With PET-OMat-S (machine-learned potential), we obtain for ZnTaNbO6 (P42nm) a volume of 12 Å³/atom.
With PET-OMAD-S (machine-learned potential), we obtain for iron tetraboride (Pnnm) a volume of 7 Å³/atom. Experiment gives it a volume of 7.28 Å³/atom (diffraction).
Calculations on C1 Ti1 W1 (P3m1) (at 5 GPa) with r²SCAN yield a volume of 12 Å³/atom.
With r²SCAN, we obtain for O6 Pb1 Sr1 Zr2 (P4/mmm) a volume of 14 Å³/atom.
Calculations on Cu8 Hf1 Sc3 (R3m) with DFT-LDA yield a volume of 14 Å³/atom.
Calculations on MoTe2 (P21/m) with r²SCAN+rVV10 yield a volume of 26 Å³/atom. In experiments on MoTe2 (P63/mmc), the volume is 24.96 Å³/atom (diffraction).
Calculations on Mo1 N2 Ta1 (P3m1) (+1% uniaxial strain along [0001]) with r²SCAN yield a volume of 10 Å³/atom.
Calculations on C2 N3 Zr5 (R-3m) with GGA-PBE yield a volume of 13 Å³/atom.
Calculations on Mg1 O4 Zn3 (Amm2) (-1.6% uniaxial strain along [010]) with vdW-DF-cx yield a volume of 12 Å³/atom.
With DFT-LDA, we obtain for Ga1 In3 S1 Se3 (P3m1) (-1.5% biaxial strain in the (0001) plane) a volume of 26 Å³/atom.
Calculations on Fe1 P1 Se3 (R-3) (-0.5% biaxial strain in the (0001) plane) with PBE+D3(BJ) (remark: doubtful) yield a volume of 19 Å³/atom. In experiments on unstrained Fe1 P1 Se3 (R3), the volume is 22.43 Å³/atom (diffraction).
With GGA-PBE, we obtain for Tm3Mn3C (P21/c) a volume of 19 Å³/atom.